PBEsol predicts that Se₂Si (I4̄2d, tetragonal) has a heat of formation of -0.41 eV atom⁻¹. Measurements on Se2Si (Ibam) find a formation enthalpy of -180 kJ/mol (298 K, thermochemical tables).
PBEsol gives Cu3TeSe (Pmm2) (3 + 3 superlattice) a density of 7.561 g/cm^3, an average nearest-neighbor distance of 2.482 Å, a lattice parameter a of 3.907 Å, a b of 11.67 Å, a lattice constant c of 5.739 Å and an average distance between Te and its 5 nearest neighbours of 2.657 Å.
SevenNet-l3i5 (machine-learned potential) predicts that Na6ZnAlSn (Cm) (1 + 1 superlattice) has a cell volume per atom of 28.4 Å³ per atom.
rev-vdW-DF2 gives Hf₂S₂SeTe (Cm, monoclinic) a theoretical E_g of 0.00 eV.
PBE predicts that BGaLi₄Sb₂ (R3̄m, rhombohedral) (superlattice, 1/1 stacking) has an electronic DOS in a window of about ±0.4 eV centered on the Fermi energy of 0.192 states/eV per atom, an arithmetic mean of the Voigt and Reuss shear moduli of 22.75 GPa, an E_VRH of 56.34 GPa, a ν (Hill average) of 0.238, a longitudinal acoustic velocity (polycrystalline average) of 3.960 km/s and a S-wave velocity of the polycrystalline material of 2.321 km/s.
PET-OMat-S (machine-learned potential) predicts that CdHg₂S₂Te₂Zn (P3m1, trigonal) (superlattice, 2/2 stacking) has a cell volume per atom of 29.8 Å³ per atom.
LDA gives a sheet of NbNBr (two layers, parallel, Br over N) (remark: doubtful) a vacuum work function of 5.08 eV.
r2SCAN predicts that C₄Cs₄PdPt (P3̄m1, trigonal) (superlattice, 1/1 stacking) has a density of 4.967 g/cm^3, an average nearest-neighbor distance of 2.237 Å, a lattice parameter a of 5.693 Å, a lattice constant c of 10.50 Å, an average distance between Pd and its 2 nearest neighbours of 2.003 Å and an average distance between Pt and its 2 nearest neighbours of 1.980 Å.
LAK predicts that Ge₄LaPd₄Sr (P4/mmm, tetragonal) (superlattice, 1/1 stacking) (remark: doubtful: it includes the strain energy of another functional's geometry) has a heat of formation of -0.70 eV atom⁻¹.
GW (G0W0 from PBE) predicts that A-type Y2O3 (P-3m1) has a theoretical E_g of 5.86 eV. When Y2O3 (Ia-3) is measured, the band gap is 5.8 eV.
PBE predicts that Cd₄S₂SeTe (Pm, monoclinic) (superlattice, 1/1 stacking) has a theoretical E_g of 0.31 eV.
PBE gives ZnCdS2 (P4/mmm) (1 + 1 superlattice) an electronic DOS in a window of about ±0.4 eV centered on the Fermi energy of 0.116 states/eV per atom.